Calculated properties

HfCu5Au4 (C2/m) / GGA-PBEsol / density of states within about 0.2 eV of the Fermi energy 0.333 states/eV per atom
Nb5W4Co (#123) / WC (remark: not the ground state; doubtful) / density of states within about 0.2 eV of the Fermi energy 0.794 states/eV per atom
Ba2ZnO2Cl2 (#12), using the Sr2ZnO2Cl2 cell parameters / HSE (remark: doubtful: two programs disagree under PBEsol) / calculated min. direct gap 5.878 eV
Cs4Au2AsP (#38) / GGA-PBEsol / harmonic average of the effective mass of holes over crystal directions 0.757 m₀
MgCdSc3Ag (#139), (110) in-plane biaxial strain of -1% / TM / density of states within about 0.4 eV of the Fermi energy 0.972 states/eV per atom
Hf6MnAsP (#174), alternating spin-up and spin-down (10-10) planes / optPBE-vdW (remark: doubtful: it includes the strain energy of another functional's geometry) / energy difference ΔE with respect to the ferromagnetically initialised state 11.49 meV per Mn atom
CaCdV2O7 (C2) / r2SCAN+D3(BJ)-ATM / enthalpy of formation -2.60 eV/atom
C2H6Cl5SeTa (Cmc21), at 0.5 GPa / HSE06+D3 / calculated band-gap energy 3.28 eV
NbMnAl (#194) / LDA / average volume per atom 14.2 Å^3/atom
FeCoPd6 (#123), (001) in-plane biaxial strain of -2.25% / r²SCAN / density of states within about 0.2 eV of the Fermi energy 0.691 states/eV per atom / degree of spin polarisation around E_F -49.65 % / largest single-site spin moment (m_max) 3.572 μB / orbital magnetic moment μ_L of the most magnetic species 0.052 μB / strain-induced change in total energy 9.775 meV atom⁻¹ / average of the two in-plane principal stresses (tension taken as positive) -4.982 GPa
Zr3Ni4Si3Ge (Imm2), -2% biaxial strain in the (001) plane / GGA-PBEsol / calculated band-gap energy 0.00 eV
KAgPtF6 (#149), (0001) in-plane biaxial strain of +2% / r²SCAN / median optical excitation energy 7.275 eV / strain-induced change in total energy 2.616 meV atom⁻¹ / average of the two in-plane principal stresses (tension taken as positive) 1.204 GPa
MgLi2GeS4 (#121), using the MgLi2SnS4 cell parameters / HSE / electron effective mass m* 0.35 m₀
TiZr2N (Immm) / PBEsol+DMFT / max. long-lived d moment (PM state) 0.136 μB / largest instantaneous d-shell magnetic moment 1.551 μB / quasiparticle mass enhancement factor m*/m_b 1.084
UGe2 (uranium digermanide) (#65) / LDA / density of states within about 0.2 eV of the Fermi energy 1.758 states/eV per atom / degree of spin polarisation around E_F 51.50 % / largest single-site spin moment (m_max) 1.164 μB; vs experiment: ordered moment 1.48 μB (orthorhombic, for U)
RuCoNiCu2Al5 (#38), under uniaxial strain of -1.2% in the [001] direction / HSE / magnetic moment 0.08 Bohr magnetons per atom
NiCo6Ag (#123), at 3 gigapascals / optPBE-vdW / magnetic moment 1.32 Bohr magnetons per atom
Mg6Rh2Pt (#164), (0001) in-plane biaxial strain of +2% / r²SCAN / average volume per atom 17.1 Å^3/atom
Cu5SnGe (#123) / GGA-PBEsol / enthalpy of formation 0.04 eV/atom
BaSr3SeTe3 (#38), +2% (010) biaxial strain, out-of-plane dimension fixed / r²SCAN / harmonic average of the effective mass of holes over crystal directions 0.456 m₀ / strain-induced change in total energy 8.107 meV atom⁻¹ / average of the two in-plane principal stresses (tension taken as positive) 1.675 GPa
C5H4Cl2OS2 (#15) / r2SCAN+D3(BJ) / average volume per atom 14.2 Å^3/atom
KHfCl3 (#194) / r²SCAN / average volume per atom 25.8 Å^3/atom
CoNiSi4 (Pmmn), -3% biaxial strain in the (100) plane / WC / density of states within about 0.4 eV of the Fermi energy 0.198 states/eV per atom / strain-induced change in total energy 25.84 meV atom⁻¹ / average of the two in-plane principal stresses (tension taken as positive) -11.74 GPa
orthorhombic barium disilicide (#62) / evGW@r2SCAN / calculated min. direct gap 1.657 eV; vs experiment: BaSi2 (Pnma): smallest direct gap 1.39 eV (film, 500 nm, 295 K, direct absorption edge from photocurrent spectrum)
Ta3N5 (tantalum(V) nitride) (#63) / r²SCAN / electron effective mass m* 0.45 m₀
CdMn3Se2Te2 (#160) / r2SCAN+rVV10 (remark: not the ground state; doubtful: it includes the strain energy of another functional's geometry) / enthalpy of formation -0.65 eV/atom
CuAu-type copper indium sulfide / HSE / calculated band-gap energy 1.17 eV; vs experiment: CuInS2 (chalcopyrite, I-42d): band gap 1.5 eV (298 K)
Cs3ReO4 (#121) / PBEsol+U / harmonic average of the effective mass of holes over crystal directions 3.232 m₀
Hf4Fe4Cu2Rh2AlIn3 (#42), +1% (001) biaxial strain, out-of-plane dimension fixed / GGA-PBEsol (remark: doubtful) / largest single-site spin moment (m_max) 1.268 μB
C4Cl3CoO4Sn (#146) / MACE-MPA-0+D3(BJ) (machine-learned potential) / lowest optical-branch frequency at the BZ center (negative for an imaginary mode) 27.66 cm^-1
YSc3Pd8Cu4 (#71), under uniaxial strain of +0.75% in the [001] direction / r²SCAN / maximum first-shell Cu–neighbour separation r_max 2.978 Å / average strain perpendicular to the loading direction -0.247 %
Sr2Mn4GaSi3 (#38) / HSEsol / calculated band-gap energy 0.00 eV